Calculated properties

When hcp K [P6_3/mmc] is calculated with DFT (PBE), the volume is 73.5 Å³/atom. As measured, K (Im-3m) has a volume of 75.62 Å³/atom (diffraction).